Q: What does r²SCAN give for Ni2EuAs2 (space group I4/mmm, no. 139)?
A: The ρ is 8.26 g/cc, the energy relative to the most stable decomposition products is -24 meV/atom, the atomisation energy per atom is 4.24 eV/atom and the density of states at the Fermi level is 0.58 per eV per atom.

Q: What does r²SCAN+U give for FeGe2TaO8 (space group Pm)?
A: The net magnetic moment μ is 0.0 μB/atom.

Measurements on TlInSe2 (I4/mcm) find a volume of 27.77 Å³/atom (diffraction).
Q: What does r²SCAN+rVV10 give for TlInSe2 (space group P63/mmc)?
A: The cell volume per atom is 27 Å³ per atom.

Q: What does GGA-PBE give for CuIrEu (space group Imma, no. 74)?
A: The max. atomic moment is 6.67 μB, the volume magnetization μ0M is 1.44 T, the abs((N_↑ − N_↓)/(N_↑ + N_↓)) at EF is 39 % and the energy by which FM order is favored over the best competing order is 22 meV per magnetic atom.